Simulation summary

barite-type RbClO4
functional: r2SCAN meta-GGA
V/N: 16.7 Å³/atom
expt.: volume 16.82 Å³/atom (diffraction)

FrCsSe2 in R3m
functional: r2SCAN meta-GGA
magnetic moment per atom: 0.00 μ_B/atom